DFT results

At the r²SCAN level, D022-Ga₃Ti in I4/mmm shows a modulus of elasticity in shear of 84 GPa and a Young's modulus E of 203 GPa. At the HSE06 level, Ga₂SeTe₂ in Cc shows a theoretical minimum direct band gap of 1.94 eV. When Ga2SeTe2 (defect zincblende, vacancies without long-range order, F-43m) is measured, the band gap is 1.27 eV (optical transmission and reflectance). According to r²SCAN, the (0 1 0) face of ordered Hg₀.₂₅Zn₀.₇₅Te in Pmn2₁ has a surface energy σ of 0.2 J m⁻². At the HSE06 level, Ba₂O₁₃Tm₂Zn₈ in Cm shows a heat of formation of -2.1 eV per atom.